Simulation summary

According to DFT (PBEsol), HfMgTi2Sb2 (space group I4mm) has a theoretical bandgap of 0.00 eV. According to HSE06+D3(BJ), monoclinic C6F4Cl2 (space group P2_1/c) has a theoretical bandgap of 4.87 eV. According to hybrid DFT (HSE06), Pb2RuTaO6 (space group P4/mmm) (at 5 GPa) has a theoretical bandgap of 0.00 eV. According to DSH, tetragonal Sc2VAsO8 (space group I-4) has a theoretical bandgap of 5.35 eV. At the DFT (r2SCAN) level, orthorhombic TaPb2 (space group Fddd) (ε_[010] = +1%, uniaxial) shows a theoretical bandgap of 0.00 eV. According to evGW0@r2SCAN, trigonal CsLiZrF6 (space group P312) (+3% biaxial strain in (0001), no Poisson relaxation) has a theoretical bandgap of 11.08 eV. According to hybrid DFT (HSE06), monoclinic Ba4Sr3MgGe4 (space group Pm) (+1.5% (001) biaxial strain) has a theoretical bandgap of 0.52 eV. At the DFT (r2SCAN) level, trigonal CaBiAsO6 (space group P312) shows a theoretical bandgap of 2.11 eV. According to HSEsol, trigonal Fr3HF2 (space group P-3m1) has a theoretical bandgap of 3.46 eV. At the mTASK level, monoclinic InGa4N5 (space group Cm) (under 6 GPa pressure) shows a theoretical bandgap of 1.96 eV. Experiment gives InGa4N5 (alloy, P63mc) a band gap of 2.66 eV (film, 45 nm, band-edge photoluminescence peak). At the DFT (PBEsol) level, monoclinic La4IrSeS2 (space group P2/m) shows a theoretical bandgap of 0.00 eV. According to DFT (r2SCAN), NbCu2CoAl2 (space group Pmma) (on the lattice of NbRu2CoAl2) has a theoretical bandgap of 0.00 eV. At the DFT (PBEsol) level, monoclinic Ce2CoGe (space group P2_1/m) (lattice parameters set to Ce2IrGe values) shows a theoretical bandgap of 0.00 eV. At the DFT (PBEsol) level, delta-NbNi3 (ε_[100] = -1%, uniaxial) shows a theoretical bandgap of 0.00 eV. According to hybrid DFT (HSE06), rhombohedral SrGeF (space group R-3m) (shear strain of +4.5% between the [1-100] and [11-20] directions) has a theoretical bandgap of 1.04 eV. At the DFT (r2SCAN) level, trigonal HfSn2PtS8 (space group P3m1) (+3.6% (0001) biaxial strain) shows a theoretical bandgap of 0.85 eV. At the HSE12 level, triclinic HfNbTaTiC4 (space group P-1) shows a theoretical bandgap of 0.00 eV. At the hybrid DFT (HSE06) level, cubic Ba2UMnS6 (space group Fm-3m) (ε_[110] = +1%, uniaxial) shows a theoretical bandgap of 1.30 eV. According to HISS, hexagonal V2CSb (space group P6_3/mmc) has a theoretical bandgap of 0.00 eV. At the PBE0 level, orthorhombic NaS (space group Cmce) (shear strain of +1.5% between the [100] and [010] directions) shows a theoretical bandgap of 3.67 eV. According to DFT (r2SCAN), monoclinic Cd6Se5Te (space group C2/m) (under 2 GPa pressure) has a theoretical bandgap of 0.00 eV. According to hybrid DFT (HSE06), tetragonal Li2AlH5 (space group P4/mmm) has a theoretical bandgap of 2.41 eV. At the HSE06+D3 level, monoclinic Ga2IBr (space group C2/m) (-2.4% (001) biaxial strain) shows a theoretical bandgap of 1.29 eV. According to SCAN, trigonal IrAg2CuAl4 (space group P3m1) (+1.5% (0001) biaxial strain) has a theoretical bandgap of 0.00 eV. At the DFT (PBEsol) level, Li2I3BrF2 (space group I4mm) shows a theoretical bandgap of 0.00 eV. At the DFT (r2SCAN) level, Mo2RuTe4 (space group P-1) shows a theoretical bandgap of 0.25 eV. According to SCAN, Ba2MnO3 (space group P-3m1) (at 8 GPa) has a theoretical bandgap of 0.97 eV. According to hybrid DFT (HSE06), tetragonal CaTiPb2O6 (space group P4mm) (+0.75% (001) biaxial strain) has a theoretical bandgap of 1.67 eV. At the HLE16 level, C4H12F4O2Se2Sn2 (space group P-1) (at 4 GPa) shows a theoretical bandgap of 3.99 eV. At the hybrid DFT (HSE06) level, tetragonal CoRuNi4Zn2C2 (space group I4/mmm) shows a theoretical bandgap of 0.00 eV. According to hybrid DFT (HSE06), L10 NiPt (shear strain of +4.5% between the [001] and [100] directions) has a theoretical bandgap of 0.00 eV. When unstrained Pt0.5Ni0.5 (alloy, disordered fcc, Fm-3m) is measured, the band gap is 0 eV (a metal, no gap). According to hybrid DFT (HSE06), TiSSe (space group I212121) (-1% uniaxial strain along [010]) has a theoretical bandgap of 1.66 eV.